{"compound": "actinium bromide AcBr3", "space_group": "P6_3/m", "lab value": "volume = 33.06 Å³/atom (diffraction)", "method": "DFT-r2SCAN", "V/N [Å³/atom]": 34.2}
{"compound": "manganese cobalt boride MnCoB", "space_group": "P4/mbm", "system": "no spin", "method": "DFT-r2SCAN", "V/N [Å³/atom]": 8.4}
{"compound": "YAcO2Cl2", "space_group": "Pmma", "method": "DFT-r2SCAN", "V/N [Å³/atom]": 19.5}
{"compound": "EuNiPt intermetallic", "space_group": "P6_3/mmc", "method": "DFT-PBE", "theoretical density [g cm⁻³]": 10.84, "decomposition energy (negative if stable) [meV per atom]": 57, "cohesive energy [eV atom⁻¹]": 4.67, "density of states at the Fermi level [per eV per atom]": 1.87}